full-Heusler Ni<sub>2</sub>TiSn; r2SCAN; volume 13.9 Å³ per atom [measured: volume = 14.11 Å³/atom (diffraction)]
HfAgZn<sub>4</sub> (P4/mmm); r2SCAN; volume 15.7 Å³ per atom
Ba2SrAl2As4 (C2/m); r²SCAN+rVV10 shifted to the HSE06 gap; computed onset above band gap 0.44 eV; onset of direct absorption at 10 per μm 2.22 eV; direct absorption at 589 nm 6.4 per μm; efficiency of an ideal solar cell 0.5 μm thick by direct absorption 17.3 %
Ag<sub>6</sub>Zn<sub>5</sub>Al (Cmmm); r2SCAN (remark: metallic, and in good metals electrons carry most of the heat); bulk over shear modulus 3.94; longitudinal sound speed 4.05 km/s; transverse sound speed 1.76 km/s; mean sound speed 1.99 km/s; Debye temperature 237 K; minimum lattice thermal conductivity 0.68 W/(m K)
Na2NiSe2 (Cmc21); r2SCAN; electrons per atom (filled shells, Ni 3d) 8.8; band centre from the valence band top (filled shells, Ni 3d) -1.31 eV; electrons per atom (filled shells, Se 4p) 4.9; band centre from the valence band top (filled shells, Se 4p) -2.91 eV
Rb3TbY2S6 (C2/m); r²SCAN+rVV10; field gradient Vzz (Y) 2.13 ×10²¹ V/m²; field gradient's asymmetry (Y) 0.00
ordered Ba<sub>1.5</sub>Sr<sub>0.5</sub>YSbO<sub>6</sub> (R3); r2SCAN; bulk modulus 142 GPa
La<sub>2</sub>Ru<sub>5</sub>Ga<sub>9</sub> (I4/mmm); r2SCAN; nearest neighbours (Ru–Ga) 2.42 Å; nearest neighbours (Ga–Ga) 2.58 Å; nearest neighbours (La–Ga) 3.08 Å
Mg2Ru5GaP2 (P4/mbm); r2SCAN; electrons per atom (filled shells, Ru 4d) 7.5; band centre from the Fermi level (filled shells, Ru 4d) -2.32 eV; electrons per atom (filled shells, Ga 4s) 1.1; band centre from the Fermi level (filled shells, Ga 4s) -7.14 eV; electrons per atom (filled shells, Ga 4p) 2.3; band centre from the Fermi level (filled shells, Ga 4p) -3.27 eV
Rb<sub>6</sub>Te<sub>2</sub>O<sub>9</sub> (C2/c); r2SCAN; mean electron mass 0.84 electron masses
C8H18Cl4N2O4Pt (P21/c); r²SCAN+rVV10; mean electron mass 2.00 electron masses
BaMnV<sub>2</sub>O<sub>8</sub> (C2/m); r²SCAN+U; magnetisation 0.20 T
thorium sesquiselenide (Pnma); r²SCAN+rVV10; states at the Fermi level 0.46 per eV per atom
Y<sub>2</sub>Pt<sub>3</sub>Al<sub>4</sub>Ge (P-4m2); r2SCAN; plasma frequency 4.72 eV; rms Fermi velocity 5.67 ×10⁵ m/s; resistivity times mean free path 13.8 ×10⁻¹⁶ Ω m²; lowest plasma frequency 2.67 eV; highest plasma frequency 5.46 eV; resistivity times mean free path along best axis 10.5 ×10⁻¹⁶ Ω m²
IrBe<sub>2</sub> (Cmcm); r2SCAN; mean Bader basin volume (Ir) 26.2 Å³; mean Bader basin volume (Be) 2.0 Å³
Zr3IrPt2Al3 (P-62m); r2SCAN; nearest neighbours (Pt–Al) 2.58 Å; nearest neighbours (Ir–Al) 2.62 Å; nearest neighbours (Zr–Ir) 2.74 Å